Simulation summary

At the r2SCAN+rVV10 level, La$_{2}$AlSb$_{4}$(110) surface (P$\bar{4}$m2) shows a work function φ of 3.75 eV.
According to DFT (r2SCAN), Ti$_{2}$NbMo$_{2}$(01$\bar{1}$5) surface (R$\bar{3}$m) has a work function φ of 4.49 eV.
At the DFT (r2SCAN) level, ThCu$_{2}$Si$_{2}$(116) surface (I4/mmm) shows a work function φ of 3.90 eV.
According to DFT-LDA, Y$_{2}$C(0001) surface (R$\bar{3}$m) has a work function φ of 3.91 eV. In the lab, Y2C (R-3m) shows a work function of 2.9 eV (polycrystal, photoelectron spectroscopy).
At the DFT (r2SCAN) level, Rh$_{4}$Al$_{13}$(100) surface (C2/m) shows a work function φ of 4.14 eV.
According to DFT (r2SCAN), Zr$_{3}$O$_{2}$(11$\bar{2}$3) surface (R$\bar{3}$c) has a work function φ of 3.40 eV.
According to DFT (r2SCAN), Fe$_{7}$Ni$_{3}$(40$\bar{1}$) surface (C2/m) has a work function φ of 4.40 eV.
According to DFT (r2SCAN), Hf$_{2}$Zr$_{3}$N$_{4}$(10$\bar{3}$) surface (C2/m) has a work function φ of 2.81 eV.
According to DFT (r2SCAN), Sr$_{2}$PdAl$_{2}$(100) surface (Immm) has a work function φ of 1.85 eV.
At the DFT (r2SCAN) level, the (100) surface of Ta3Co (Pm-3n) shows a work function φ of 4.10 eV.
At the DFT-LDA level, the (210) surface of B20 CoSi (P213) (no spin) shows a work function φ of 5.04 eV. Experiment gives CoSi (P213) a work function of 4.87 eV (polycrystal).
At the r2SCAN+rVV10 level, the (105) surface of Sc5As4Se (Immm) shows a work function φ of 3.81 eV.
At the DFT (r2SCAN) level, ThPt$_{2}$Zn$_{4}$(101) surface (I4/mmm) shows a work function φ of 3.39 eV.
At the DFT (r2SCAN) level, Mo$_{2}$N(10$\bar{1}$0) surface (P6$_{3}$/mmc) shows a work function φ of 4.67 eV. Experiment gives Mo2N (phase not stated) a work function of 5.33 eV.
At the DFT (r2SCAN) level, the (110) surface of Ba3O2Br (P21/m) shows a work function φ of 2.05 eV.
According to DFT (r2SCAN), Mg$_{2}$Rh$_{3}$Ga(010) surface (Cmmm) has a work function φ of 4.26 eV.
At the DFT (r2SCAN) level, ScO(101) surface (Pmmn) shows a work function φ of 3.22 eV.
According to DFT (r2SCAN), Hf$_{2}$Ta$_{2}$Rh(110) surface (I4/mmm) has a work function φ of 4.36 eV.
According to DFT (r2SCAN), the (010) surface of Mn2CoGe (Imm2) has a work function φ of 4.49 eV.
At the DFT (r2SCAN) level, the (111) surface of awaruite (FeNi$_{3}$) shows a work function φ of 5.05 eV.
According to r2SCAN+rVV10, the (10-11) surface of EuZn2Sb2 (P-3m1) has a work function φ of 3.59 eV.
At the DFT (r2SCAN) level, MnP-type PtSi(210) surface shows a work function φ of 5.23 eV. Experiment gives PtSi (Pnma) a work function of 4.97 eV.
At the DFT (r2SCAN) level, the (001) surface of Pd13Se2 (P-1) shows a work function φ of 4.84 eV.
According to DFT (r2SCAN), the (10-1) surface of Fe3Al3Ge2 (P-1) has a work function φ of 4.24 eV.
At the DFT (r2SCAN) level, Cu$_{4}$AgZn$_{5}$(111) surface (P4/mmm) shows a work function φ of 4.62 eV.
According to DFT (r2SCAN), LaZnGa$_{3}$(110) surface (I4mm) has a work function φ of 3.68 eV.
According to r2SCAN+rVV10, Zr$_{2}$NiAl$_{3}$(20$\bar{2}$5) surface (R$\bar{3}$m) has a work function φ of 3.96 eV.
At the DFT (PBEsol) level, TiW$_{2}$Re(114) surface (Immm) shows a work function φ of 4.40 eV.
At the DFT (r2SCAN) level, Pt$_{8}$Te(211) surface (I4/mmm) shows a work function φ of 5.10 eV.
According to DFT (r2SCAN), YPtAl(101) surface (Pnma) has a work function φ of 3.09 eV.
According to DFT (r2SCAN), Nb$_{4}$Re(11$\bar{2}$0) surface (R$\bar{3}$m) has a work function φ of 4.50 eV.
According to DFT (r2SCAN), Ca$_{2}$RhSi$_{2}$(20$\bar{1}$) surface (C2/m) has a work function φ of 2.32 eV.